Simulation summary

[N12] IrCuN4 [Cmmm, No. 65]: average volume per atom = 10.2 Å3/atom
[DFT-PBEsol] Hf3In2 [R-3m]: average volume per atom = 21.1 Å3/atom
[PET-OMat-S+D3(BJ) (machine-learned potential)] CN2OSe2 [P212121, No. 19], at 1 GPa: average volume per atom = 16.7 Å3/atom
[DFT (r2SCAN)] brannerite-type ZnV2O6, biaxial ε∥ = +1.5%, (010) plane: average volume per atom = 11.2 Å3/atom; vs observed: unstrained ZnV2O6 (C2): volume = 11.07 Å³/atom (diffraction)